Simulation summary

Formula & Space group & Method & Atomic volume [Å^3/atom] & measured \\
\hline
rhombohedral ZnHg$_{4}$Se$_{5}$ & #160 & PET-OMat-S (machine-learned potential) & 29 & - \\
hexagonal MoNi$_{6}$Si$_{6}$ & #191 & MACE-MPA-0 (machine-learned potential) & 12 & - \\
α-quartz SiO2 & P3121 & non-SCC DFTB (tight binding) & 12 & volume = 12.58 Å³/atom (298 K, diffraction) \\
orthorhombic SnSi & #36 & PET-MAD-S 1.6 (machine-learned potential) & 27 & - \\
orthorhombic MoW$_{3}$S$_{8}$ & #44 & PET-MAD-S 1.6+D3(BJ) (machine-learned potential) & 18 & - \\
orthorhombic MgGaAlO$_{4}$ & #74 & r2SCAN+rVV10 & 10 & - \\
rhombohedral Ga$_{3}$AlO$_{6}$ & #146 & MACE-MPA-0 (machine-learned potential) & 10 & - \\
monoclinic GaAl$_{2}$Sc$_{3}$N$_{6}$ & #12 & MACE-MPA-0 (machine-learned potential) & 10 & - \\
Ta2WMo2 & C2/m & PET-MAD-S 1.6 (machine-learned potential) & 17 & - \\
orthorhombic NiAs & #36 & DFT (PBEsol) & 14 & volume = 14.27 Å³/atom (diffraction) \\
monoclinic PtPd$_{3}$Ge$_{2}$Si$_{2}$ & #6 & MACE-MPA-0 (machine-learned potential) & 16 & - \\
wurtzite GaN & #186 & MACE-MPA-0 (machine-learned potential) & 12 & volume = 11.52 Å³/atom (diffraction) \\